Computed values

## KHgN3O6 [R3]
r2SCAN results
single-crystal elastic constant C13: 24.21 GPa
single-crystal elastic constant C33: 30.85 GPa
single-crystal elastic constant C44: 13.24 GPa
Poisson's ratio (Hill): 0.374
longitudinal sound speed in the polycrystalline material: 3.131 km/s
transverse elastic wave velocity in the polycrystal: 1.403 km/s

## InBi [P-6m2]
MACE-MPA-0 (machine-learned potential) results
average volume per atom: 30.5 Å^3/atom
experiment: InBi (P4/nmm): volume 29.88 Å³/atom (diffraction)

## PbSn4Se5 [I4/m]
PBEsol results
formation energy per atom: -0.46 eV atom⁻¹

## Mg7Zn [P-6m2]
HSE06 results
average volume per atom: 21.6 Å^3/atom

## SnGe2Pb2 [Imm2]
r2SCAN results
formation energy per atom: 0.18 eV atom⁻¹

## Mn2Au10AlIn [I4/mmm], spin-paired calculation
r2SCAN results
average volume per atom: 17.9 Å^3/atom

## Nb6W5Ni [Immm]
SevenNet-0 (machine-learned potential) results
remark: without LO-TO splitting
highest phonon wavenumber at q = 0 (without LO–TO splitting): 226 cm⁻¹

## CoB2O4 [C2/c], up-up-down-down magnetic structure
LDA results
calculated VBM–CBM gap: 0.00 eV

## Ti2Mo2C3 [R-3m]
MS1 results
remark: doubtful: it includes the strain energy of another functional's geometry
formation energy per atom: -0.25 eV atom⁻¹

## LaPS [Pnma], +3% uniaxial deformation along [100]
PET-MAD-S 1.6 (machine-learned potential) results
strain-induced change in total energy: 6.565 meV atom⁻¹
uniaxial stress σ (positive in tension): 2.869 GPa

## ordered Mg0.5Cd0.5Te [Cm], Cm chemical order, 54% hetero-pairs
HSE06 results
crystal density: 4.713 g/cm3
average nearest-neighbor distance: 2.808 Å
cell parameter a: 15.06 Å
b: 9.207 Å
lattice constant c: 10.96 Å
lattice angle β of the conventional cell: 133.3 degrees

## FeIr2Al3 [P4/mmm]
r2SCAN results
remark: doubtful: the average over energy may be far from the value at the Fermi level itself, and can even change the other way
mean density of states in a window of roughly ±0.2 eV centred on E_F: 0.330 states/eV per atom

## TiAgCo2 [P4/mmm]
r2SCAN results
remark: doubtful
single-crystal elastic constant C12: 84.38 GPa
single-crystal elastic constant C13: 127.6 GPa
single-crystal elastic constant C33: 205.2 GPa
single-crystal elastic constant C44: 133.2 GPa
largest local spin magnetic moment μ_spin: 1.100 μ_B
Poisson's ratio (Hill): 0.255

## YScGe [I4/mmm]
PBEsol results
mean density of states in a window of roughly ±0.2 eV centred on E_F: 1.286 states/eV per atom

## C2H5N7O4 [P21/c]
HSE06+D3(BJ) results
calculated lowest direct bandgap: 3.404 eV

## FeMnS3 [P2_1/m]
PBEsol results
mean density of states in a window of roughly ±0.2 eV centred on E_F: 0.711 states/eV per atom
degree of spin polarisation around E_F: -32.45 %
largest local spin magnetic moment μ_spin: 2.197 μ_B